Within PBEsol, Y2TaNbO8 (C2) is found to have a volume per atom of 12.1 Å³/atom.
Within PBEsol+U, magnesium hafnate (#99) (remark: doubtful) is found to have a directionally averaged hole effective mass (harmonic mean) of 1.779 mₑ.
Within PBE+D3(BJ), orthorhombic antimony sesquioxide (#56) is found to have a lattice parameter along the a axis of 4.859 angstrom, a unit-cell parameter b of 12.44 angstrom, a unit-cell edge length c of 5.445 angstrom, a D_calc of 5.881 g/cm³ and a mean NN distance of 2.030 angstrom. In experiments on it, a = 4.917, b = 12.478, c = 5.414 Å (valentinite (orthorhombic), 300 K, powder XRD full-profile refinement, on the paper's own axes) and the density is 5.7 g/cm³ (valentinite).
Within r2SCAN, AlB2-type ThAl2 is found to have a mean density of states in a window of roughly ±0.2 eV centred on EF of 0.205 states/eV per atom and an average electron speed at the Fermi level of 4.431 10⁵ m/s.
Within PBEsol, hexagonal nickel monoselenide (#194) (+2% biaxial strain in the (0001) plane) is found to have a lattice parameter along the a axis of 3.725 angstrom, a unit-cell edge length c of 5.009 angstrom, a D_calc of 7.593 g/cm³, a mean NN distance of 2.489 angstrom, a minimum first-shell distance around Se of 2.489 angstrom and a largest Se–ligand distance in the first coordination shell of 2.489 angstrom. In experiments on unstrained NiSe (NiAs type, P63/mmc), a = 3.661, c = 5.356 Å (293 K, X-ray powder diffraction). In experiments on unstrained NiSe (hexagonal, P63/mmc), the density is 7.2 g/cm³ (298 K).
Within PBE, Ni3 Pt1 (#221) (on the lattice of Ni3Fe) is found to have a net spin moment of 0.55 μB/atom. In the lab, unstrained Ni3 Pt1 (Cu3Au type (L1_2), ordered, Pm-3m) shows a saturation moment per atom of 0.38 μB (annealed, ordered; extrapolated to 0 K).
Within GFN1-xTB (tight binding), indium monoarsenide (+3% biaxial strain in the (110) plane, other dimensions held) (remark: without LO-TO splitting) is found to have a highest phonon wavenumber at q = 0 (without LO–TO splitting) of 207 1/cm. As measured, unstrained InAs (zincblende, F-43m) has a highest zone-centre phonon of 217.4 cm⁻¹ (300 K, polarized micro-Raman).
Within SevenNet-l3i5 (machine-learned potential), Cs2HgGeBr6 (P4/mmm) (-3% biaxial strain in the (001) plane) is found to have a volume per atom of 35.1 Å³/atom.